First-principles data

According to mBEEF, Eu2Ir3Pt (space group R-3m) (remark: doubtful: it includes the strain energy of another functional's geometry) has a ΔH_mix relative to EuPt2 (Fd-3m) and EuIr2 (Fd-3m) of 4.741 meV per atom.

According to DFT-PBEsol, a neutral Pt vacancy in TiMo5PtAl (space group Pmm2) (32-atom cell, from the pure elements) has a formation energy of 4.28 eV.

Measurements on MnPtGe (P-62c) find a saturation moment per atom of 1.1 μB (powder, 1.8 K, SQUID magnetometry). At the DFT-PBEsol level, MnPtGe (space group P-6m2) shows a total magnetic moment per atom of 1.17 μB/atom.

According to DFT (LDA), the (100) tetragonal zircon bismuth orthovanadate surface (7.3 Å slab) has a calculated Eg (direct) of 3.115 eV.

At the r²SCAN+SOC level, a neutral missing La atom (3-fold site) in La5Ir2Sn (space group Fmmm) (32-atom cell, μi = μi(pure element)) (remark: doubtful: it includes the strain energy of another functional's geometry) shows a formation energy of 1.64 eV.

According to rev-vdW-DF2, a neutral missing B atom in cubic perovskite ScRh3B (35-atom supercell) has a density of states N(E) averaged over approximately EF ± 0.4 eV of 0.653 states/eV per atom.

According to DFT (r2SCAN), a (311)-oriented film of dilithium oxide (approximately 14 Å thick, with Cu on the outermost Li sites) has an electron affinity of 1.15 eV.

According to vdW-DF, the (10-10) surface of Sc3Au2CuZn3 (space group P-62m) (6.1 Å film) has a work function Φ of 3.13 eV.